We ran DFT-r2SCAN on Sn substituting for Bi in Bi2Se3 [R-3c] (1 in 12) (remark: doubtful: the moment doesn't fit the electron count, so bands are partly filled on this k-mesh) and found that its calculated widest gap near the Fermi level is 0.309 eV and its calculated gap between filled and empty levels is 0.000 eV. Experimentally, undoped Bi2Se3 (R-3m) has an optical gap of 0.29 eV (295 K, onset of interband absorption in infrared transmittance). We ran DFT-PBEsol on ordered GeSe0.75Te0.25 [#31] and found that its calculated widest gap near the Fermi level is 0.406 eV and its calculated gap between filled and empty levels is 0.406 eV.